Calculated properties

ThNF [R-3m]
functional: r2SCAN meta-GGA
mean atoms-in-molecules (AIM) charge on Th: 2.60 e
mean atoms-in-molecules (AIM) charge on N: -1.76 e
mean atoms-in-molecules (AIM) charge on F: -0.84 e

Y2CoIrB2N2 [P-4m2]
functional: r2SCAN meta-GGA
incompressibility K: 214 GPa

orthorhombic Al<sub>2</sub>GeO<sub>5</sub> [Cmcm, no. 63]
functional: r2SCAN meta-GGA
elastic stiffness constant C<sub>11</sub>: 357 GPa
elastic stiffness constant C<sub>12</sub>: 144 GPa
elastic stiffness constant C<sub>13</sub>: 193 GPa
elastic stiffness constant C<sub>22</sub>: 378 GPa
elastic stiffness constant C<sub>23</sub>: 89.1 GPa
elastic stiffness constant C<sub>33</sub>: 379 GPa

orthorhombic Ca<sub>2</sub>SnSe<sub>4</sub> [Cmmm, no. 65]
functional: r2SCAN+rVV10
elastic stiffness constant C<sub>11</sub>: 62.9 GPa
elastic stiffness constant C<sub>12</sub>: 18.3 GPa
elastic stiffness constant C<sub>13</sub>: 25.9 GPa
elastic stiffness constant C<sub>22</sub>: 79.5 GPa
elastic stiffness constant C<sub>23</sub>: 19.1 GPa
elastic stiffness constant C<sub>33</sub>: 93.2 GPa

tetragonal VW<sub>2</sub>Mo<sub>5</sub> [I4/mmm, no. 139]
functional: r2SCAN meta-GGA
remark: metallic, and in good metals electrons carry most of the heat
B/G: 2.15
speed of sound (longitudinal): 6.09 km s⁻¹
shear sound velocity: 3.26 km s⁻¹
Debye sound velocity v<sub>D</sub>: 3.64 km s⁻¹
T<sub>Debye</sub>: 436 K
κ<sub>ph</sub>,min: 1.1 W m⁻¹ K⁻¹

monoclinic KVP<sub>2</sub>S<sub>7</sub> [C2, no. 5]
functional: r2SCAN meta-GGA
atomic volume: 24.3 Å³ per atom
measured: volume 23.32 Å³/atom (diffraction)

orthorhombic Ho<sub>2</sub>SiO<sub>4</sub>Se [Pbcm, no. 57]
functional: r2SCAN meta-GGA
remark: 4f levels left out
distance to the convex hull: 0.0 meV atom⁻¹
crystal density: 7.54 g/cm3
measured: Ho2SiO4Se (orthorhombic): density 7.399 g/cm³ (calculated from lattice parameters, X-ray)

tetragonal CuIr2B2 [I4/mmm]
functional: r2SCAN meta-GGA
free-carrier plasma frequency: 4.28 eV
√⟨v_F²⟩: 5.04 ×10⁵ m/s
product of electrical resistivity ρ and carrier mean free path λ: 14.9 ×10⁻¹⁶ Ω m²
lowest Drude plasma frequency: 1.35 eV
highest plasma frequency ω<sub>p</sub> in any direction: 5.16 eV
ρλ along the most favorable axis: 10.4 ×10⁻¹⁶ Ω m²